Calculated properties

At the DFT-LDA level, Nb2Re2Se7Te [Pm] shows a N(E) within ~0.4 eV of E_F of 0.524 states/eV per atom. According to PET-OMat-S (machine-learned potential), beta-silicon nitride [P6_3/m] (sheared by +3% between the [1-100] and [11-20] axes) has a total energy per atom referenced to zero strain of 3.345 meV atom⁻¹ and a τ_shear of 3.359 GPa. According to GGA-PBEsol, AuFInN [R3m] has a N(E) within ~0.2 eV of E_F of 0.343 states/eV per atom and an average Fermi velocity of 1.874 10⁵ m/s. According to GGA-PBEsol, HfO8V3 [C2/m] has an average V-site bond length (6 nearest neighbors) of 1.933 Å. According to LDA (VWN), GePdW [P-62m] has a N(E) within ~0.2 eV of E_F of 0.711 states/eV per atom. At the GGA-PBE level, ordered AlP0.5Sb0.5 [P-4m2] shows a C33 of 96.52 GPa, a C44 of 45.01 GPa, a VRH Poisson's ratio of 0.259, a H_V (empirical estimate) of 5.466 GPa, a longitudinal sound velocity v_l (polycrystalline) of 5.715 km s⁻¹ and a v_t (polycrystal) of 3.260 km s⁻¹. According to PET-MAD-S 1.6 (machine-learned potential), CHf3N3Zr [Pmm2] has a lowest Γ-point phonon frequency excluding acoustic modes (imaginary reported as negative) of 96.47 cm⁻¹. At the MACE-MPA-0 (machine-learned potential) level, C3Si2 [Imma] (P = 6 GPa) (remark: doubtful: it relaxed to a cell whose proportions differ from the given one's by over 8%) shows a mean atomic volume of 9.0 Å3/atom. At the r²SCAN level, ordered In0.2Ga0.2Al0.6As [R3m] (ε_biax = +1.5% in the (0001) plane) shows a theoretical E_gap of 0.67 eV. At the DFT-LDA level, osbornite (titanium nitride) shows a N(E) within ~0.4 eV of E_F of 0.402 states/eV per atom. According to PET-OMAD-S+D3(BJ) (machine-learned potential), YSc2N3 [P-3m1] has a mean atomic volume of 11.9 Å3/atom. At the GGA-PBE level, HfTiN2 [P-6m2] (-2% biaxial strain in the (11-20) plane) shows a N(E) within ~0.2 eV of E_F of 0.232 states/eV per atom. At the MACE-MPA-0+D3(BJ) (machine-learned potential) level, TiSiO4 [I-4] shows a lowest Γ-point phonon frequency excluding acoustic modes (imaginary reported as negative) of 105.0 cm⁻¹. According to PET-OMat-S (machine-learned potential), δ-TaN [Fm-3m] has a G_VRH of 73.57 GPa, a Hill-averaged Young's modulus of 203.9 GPa, a C11 of 599.5 GPa, a C12 of 145.6 GPa, a C44 of 26.24 GPa and a VRH Poisson's ratio of 0.386. When TaN (hcp) is measured, the Young's modulus is 575.6 GPa. At the GGA-PBE level, Ge3Pd6Si3Ti [P3m1] (cell parameters taken from TiCo6Ge3Si3) shows a magnetization M of 0.04 μB per atom. At the DFT-LDA level, tantalum pentoxide [C2/m] (initialized in the C2 phase) shows a mean atomic volume of 13.1 Å3/atom. Experiment gives Ta2O5 (Pmmm) a volume of 12.73 Å³/atom (diffraction).